Formula; Space group; System; Theory; Remark; Result; measured
RbCsCd2As2; P-3m1; at the lattice parameters of RbCsZn2As2; PBEsol; doubtful: the gap is so narrow that the bands may be crossed or inverted; theoretical min. direct gap 0.035 eV; -
BeHg3S2Se2; Fmm2; +1% biaxial strain in the (001) plane; HSE06; -; "theoretical min. direct gap 1.048 eV; energy difference ΔE with respect to the unstrained lattice 0.964 meV/atom; average of the two in-plane principal stresses (tension taken as positive) 0.642 GPa"; -
RbNa2H3; Immm; -; RS-DDH+SOC; -; theoretical min. direct gap 5.569 eV; -
RbAlSbH; R3m; -; B1WC; -; theoretical min. direct gap 2.627 eV; -
MgSnPAs; I212121; at the lattice parameters of CdSnPAs; LDA; -; theoretical min. direct gap 0.635 eV; -
AgBiF4; I41/amd; -; r2SCAN+SOC; -; theoretical min. direct gap 2.840 eV; -
Al2GeSe; I-42d; -; DD-RSH-CAM; -; theoretical min. direct gap 2.051 eV; -
GaPOS3; P1; -; HSE06; -; theoretical min. direct gap 4.258 eV; -
GaAl3N4; P3m1; +1.5% axial strain along [0001] at fixed cross-section; mBJ; -; theoretical min. direct gap 4.228 eV; Al0.75Ga0.25N (alloy, wurtzite, P63mc): band gap 5.25 eV (film, 300 K, deep-UV photoluminescence)
Ca6HfS8; Fm-3m; -; HSE06; -; theoretical min. direct gap 3.284 eV; -
Zn2ScIn3O8; R-3m; -; SG4; -; theoretical min. direct gap 1.876 eV; -
CaZnO2; Cmcm; -; PBEsol; -; theoretical min. direct gap 2.250 eV; -
InAl2PAs2; I-4m2; -2% strain applied along the [110] axis; HSE06; -; theoretical min. direct gap 2.011 eV; -
MgCd2ZnTe4; R3m; -; HISS+SOC; -; theoretical min. direct gap 1.794 eV; -
Cs2CdCl2Br2; I4/mmm; -; HSE06; -; "theoretical min. direct gap 4.261 eV; hole effective mass mh* harmonically averaged over directions 2.823 mₑ; polycrystalline shear modulus in the Voigt-Reuss-Hill approximation 6.85 GPa; Hill-averaged Young's modulus 17.92 GPa; stiffness matrix element C11 30.46 GPa; stiffness matrix element C12 9.04 GPa"; -
HfS2; R-3m; -1% strain applied along the [0001] axis; PBE0; -; theoretical min. direct gap 3.727 eV; -
GaTe; R3m; at the lattice parameters of GaSe; r2SCAN+rVV10; -; theoretical min. direct gap 2.402 eV; GaTe (P63/mmc): smallest direct gap 1.45 eV (film, optical transmission)
Ca3Al2Te6; R3; (0001) in-plane biaxial strain of -2%; DD-RSH-CAM; -; theoretical min. direct gap 2.054 eV; -
HfTi3S3Se5; Pm; -; HSE06+D3(BJ); doubtful; theoretical min. direct gap 0.300 eV; -
VPtO4; I41md; -; TASK; not the ground state; theoretical min. direct gap 0.574 eV; -
FrAlS2; C2/c; at the lattice parameters of FrGaS2; DD-PBE0; -; theoretical min. direct gap 5.228 eV; -
wurtzite MgSe; -; (11-20) in-plane biaxial strain of +1.5%; PBEsol; -; theoretical min. direct gap 2.447 eV; unstrained MgSe (zinc blende, F-43m): band gap 4.05 eV (300 K)
ScAlN2; R-3m; -; HSE06; -; theoretical min. direct gap 3.871 eV; -
BaSi2; P4332; -; TASK; -; theoretical min. direct gap 0.456 eV; BaSi2 (Pnma): smallest direct gap 1.39 eV (film, 500 nm, 295 K, direct absorption edge from photocurrent spectrum)